[r2SCAN+rVV10] Ti4CBi2 (space group Pmma): volume = 17.9 A^3/atom
[r²SCAN] trigonal PrMn₂Sb₃O₁₂ (space group P3): volume = 12.6 A^3/atom
[r²SCAN] monoclinic Mg₃PtO₅ (space group C2/m): volume = 10.7 A^3/atom
[r²SCAN] triclinic Ho₃AuO₆ (space group P1̄): volume = 13.3 A^3/atom
[r2SCAN+rVV10] orthorhombic CsLiCd₃Te₄ (space group C222): volume = 34.1 A^3/atom
[r²SCAN] orthorhombic Rb₂BeTiO₄ (space group C222₁): volume = 15.3 A^3/atom
[r2SCAN+rVV10] tetragonal TlCl (space group I4₁/amd): volume = 29.7 A^3/atom [observed: TlCl (Pm-3m): volume = 29.68 Å³/atom (diffraction)]
[r²SCAN] Tm3Ir (space group Pnma): volume = 25.2 A^3/atom
[r²SCAN] tetragonal Ba₂HfTcO₆ (space group P4/mmm): volume = 13.9 A^3/atom
[r2SCAN+U] tetragonal Sr₂NiWO₆: volume = 12.3 A^3/atom [observed: volume = 12.22 Å³/atom (diffraction)]
[r2SCAN+rVV10] hexagonal CsBeVO₄ (space group P6₃): volume = 15.8 A^3/atom
[r2SCAN+U] monoclinic CoSnF₈ (space group C2): volume = 12.3 A^3/atom
[r²SCAN] orthorhombic LaFe₂AsN (space group Cmcm): volume = 15.5 A^3/atom
[GGA-PBE] tetragonal Sc₂BeSi₂ (space group P4/mbm): volume = 16.3 A^3/atom
[r2SCAN+U] tetragonal CsCrCl₃ (space group I4/mcm): volume = 26.8 A^3/atom [observed: CsCrCl3 (P63mc): volume = 28.38 Å³/atom (diffraction)]
[HSE] Ba2Pt (space group R-3m), no spin: volume = 46.2 A^3/atom
[r²SCAN] monoclinic SnP₄F₂ (space group Pm): volume = 19.9 A^3/atom
[r²SCAN] hexagonal LiLuIn (space group P6₃/mmc): volume = 22.5 A^3/atom
[r²SCAN] hexagonal La(CO₃)F (space group P6̄2m): volume = 12.5 A^3/atom
[r2SCAN+rVV10] orthorhombic SeO₂ (space group Cmce): volume = 16.3 A^3/atom [observed: SeO2 (P42/mbc): volume = 14.75 Å³/atom (286 K, diffraction)]
[HSEsol] ZnBeTe2 (space group I-42d): volume = 24.7 A^3/atom
[r²SCAN] orthorhombic Rb₃VO₄ (space group Pmn2₁): volume = 21.3 A^3/atom
[r2SCAN+U] Cr2P2O7 (space group C2/m): volume = 11.7 A^3/atom [observed: Cr2P2O7 (C2/c): volume = 11.83 Å³/atom (140 K, diffraction)]
[r²SCAN] tetragonal Zr₆Pd₂Pt (space group I4/mcm): volume = 20.2 A^3/atom
[r2SCAN+rVV10] hexagonal ThAu₂ (space group P6/mmm): volume = 22.3 A^3/atom [observed: volume = 22.06 Å³/atom (diffraction)]
[r²SCAN] monoclinic Ba₂AcBiO₆ (space group P2₁/c): volume = 17.7 A^3/atom
[GGA-PBE] monoclinic KSmGeSe₄ (space group P2₁): volume = 30.5 A^3/atom [observed: volume = 28.80 Å³/atom (298 K, diffraction)]
[HSE] alpha-AlF₃ (space group R3̄c): volume = 11.3 A^3/atom [observed: volume = 10.90 Å³/atom (diffraction)]
[GGA-PBE] tetragonal U₂Au₂Bi (space group I4/mmm): volume = 24.7 A^3/atom
[r²SCAN] orthorhombic LiOsO₂F₂ (space group P2₁2₁2): volume = 10.6 A^3/atom
[r²SCAN] tetragonal NaYAsBr (space group P4/mmm): volume = 25.3 A^3/atom
[r2SCAN+rVV10] cubic Cs₂InGaBr₆ (space group Fm3̄m): volume = 34.7 A^3/atom